HfMo2Mn in F-43m by vdW-DF3-opt1 => D(E) averaged from about 0.2 eV below to about 0.2 eV above E_F 0.773 states/eV per atom, mean magnitude of the group velocity on the Fermi surface 4.038 10⁵ m/s
TaGeNi12Ga2 in I4/mmm, -4.5% biaxial strain in the (001) plane by PET-MAD-S 1.6 (machine-learned potential) => average volume per atom 10.8 Å3/atom
Ta3Sb4 in I4/mmm by vdW-DF3-opt1 => calculated band gap 0.00 eV
platinum in Fm-3m by EAM (force field) => bulk modulus B_0 281 GPa [experimental value: bulk modulus = 279 GPa]
Nb2PtCo3 in R-3m, +2% uniaxial strain along [1-100] by LDA (VWN) => D(E) averaged from about 0.2 eV below to about 0.2 eV above E_F 1.547 states/eV per atom
MgMnSn in P4/nmm, spins alternating (110) planes by v2-sregTM => net spin moment 0.00 μ_B/atom
Co7Ir in P4/mmm by HSE (remark: doubtful: the cell isn't fully relaxed) => D(E) averaged from about 0.2 eV below to about 0.2 eV above E_F 0.369 states/eV per atom, near-E_F spin polarization -41.84 %, maximum local spin moment 2.268 μ_B
NbAlCo in P6_3/mmc, on the lattice of NbRuCo by r2SCAN+rVV10 => D(E) averaged from about 0.2 eV below to about 0.2 eV above E_F 0.457 states/eV per atom, maximum local spin moment 0.000 μ_B
Hf2CoSi2 in C2/m by GGA-PBEsol => formation enthalpy -0.93 eV atom⁻¹
beta-mercury sulfide in F-43m, +3.6% uniaxial strain along [110] by mBJ => median photon energy of the optical transitions 4.300 eV
Al6As5Sb in P3m1 by MACE-MPA-0+D3(BJ) (machine-learned potential) => elastic stiffness coefficient c44 29.15 GPa, Voigt-Reuss-Hill Poisson ratio ν_VRH 0.327, Vickers hardness (empirical model) 4.977 GPa, polycrystalline P-wave velocity 5.759 km/s, polycrystalline transverse sound velocity 2.921 km/s, Debye temperature from elastic constants 339.9 K
AuPd4In in Cmmm by vdW-DF-cx => calculated band gap 0.00 eV
V2TiMoS8 in Pmm2 by PBEsol+SOC => D(E) averaged from about 0.4 eV below to about 0.4 eV above E_F 0.521 states/eV per atom, maximum local spin moment 0.759 μ_B, maximum on-site orbital magnetic moment (absolute value) 0.002 μ_B
niobium arsenide in I4_1md, -2.25% uniaxial strain along [110] by GGA-PBEsol => average volume per atom 17.0 Å3/atom [experimental value: unstrained NbAs (I41md): volume = 17.39 Å³/atom (diffraction)]
2H-tungsten ditelluride, at 3 GPa by rev-vdW-DF2 => calculated band gap 0.65 eV [experimental value: WTe2 (1T' monolayer, Pmn21): band gap = 0.06 eV (monolayer, film, ARPES)]
Sc2Hf5ZrN8 in I4/mmm, -1% biaxial strain in the (110) plane by GGA-PBEsol => average volume per atom 11.1 Å3/atom